Crystal; Space group; Case; Method; Remark; Atomic volume [Å^3/atom]; expt.
rock-salt NTi; No. 225; (001) in-plane biaxial strain of +3.6%; GFN1-xTB (tight binding); -; 9.6; unstrained NTi (Fm-3m): volume 9.49 Å³/atom (diffraction)
orthorhombic FeS2; -; -; PET-OMAD-S (machine-learned potential); -; 13.0; volume 13.61 Å³/atom (diffraction)
PbTaCSn; P3m1; -; rev-vdW-DF2; -; 21.2; -
cubic Cd2LiPd; No. 225; at 5 gigapascals; PBEsol; -; 15.8; -
cubic AlLaO3; -; (111) in-plane biaxial strain of +2%; PBE; -; 11.5; unstrained AlLaO3 (Pm-3m): volume 11.08 Å³/atom (diffraction)
NiAg3In8; C2; -; PBEsol; -; 20.8; -
rhombohedral AsF4Na; No. 166; -; PET-MAD-S 1.6 (machine-learned potential); -; 12.6; -
Ag3AsS3; R3c; +3% uniaxial strain along [0001]; PBEsol; -; 20.6; unstrained Ag3AsS3 (R3c): volume 20.85 Å³/atom (63 K, diffraction)
ZrTi2N3; Immm; -1% biaxial strain in the (001) plane; PBE; -; 10.4; -
orthorhombic Al3O4; No. 74; -; PBE; -; 9.8; -
In2NP; Cm; -; PBEsol; -; 20.0; -
orthorhombic FeLaO3; No. 74; -; CHGNet 0.3.0 (machine-learned potential); -; 12.5; FeLaO3 (Pnma): volume 12.14 Å³/atom (275 K, diffraction)
monoclinic ordered InSe0.25S0.75; No. 6; -; PBE; doubtful: it relaxed to a cell whose proportions differ from the given one's by over 8%; 26.8; -
Pb2Ti2P3F3; Pmmm; -1.5% biaxial strain in the (001) plane; PBEsol; -; 17.0; -
monoclinic AgLiNbO6Ta; No. 5; -; PBE; -; 13.5; -
Si8Ge7C; F-43m; +2% biaxial strain in the (001) plane; PBEsol; -; 20.2; -
W3MoSi8; C2/m; -; PBE; -; 13.6; -
monoclinic AlN4Sc2Y; No. 8; (100) in-plane biaxial strain of -1.5%; PET-OMAD-S (machine-learned potential); -; 11.1; -
rhombohedral ordered Ga0.5Al0.5P; No. 160; -; GFN1-xTB (tight binding); -; 21.9; -
Ge13Si3; Cm; -; PBE; -; 23.2; -
monoclinic H4KN2Rb; No. 6; -; LDA; -; 12.7; -
tetragonal Ba2FeNbO6; No. 123; (001) in-plane biaxial strain of +3%; PBE; not the ground state; 14.3; -
AlB4N3As2; Cm; at 3 GPa; r2SCAN+D3(BJ); -; 12.3; -
rutile-type O2W; -; -; optB88-vdW; -; 11.1; O2W (P21/c): volume 11.09 Å³/atom (diffraction)
tetragonal ordered Cd0.5Zn0.5Se; No. 115; (001) in-plane biaxial strain of +3%; Stillinger-Weber (force field); -; 25.9; -
hexagonal N2SiZn; No. 187; -; LDA; -; 11.1; -
tetragonal O6PbRu2Zr; No. 123; -; PBEsol; -; 11.6; -
monoclinic La2LuO6Y; No. 6; -1.2% [010] uniaxial strain; PBE; -; 15.0; -
rhombohedral GeInOSc; No. 166; -; PBEsol; -; 18.3; -
rhombohedral C5MoTa4; No. 166; (10-10) in-plane biaxial strain of -0.75%; PBEsol; -; 10.7; -
tetragonal H4HfV2; No. 88; -; MACE-MPA-0 (machine-learned potential); -; 8.2; -
tetragonal HgNiPb4; No. 97; -; PBEsol; -; 24.6; -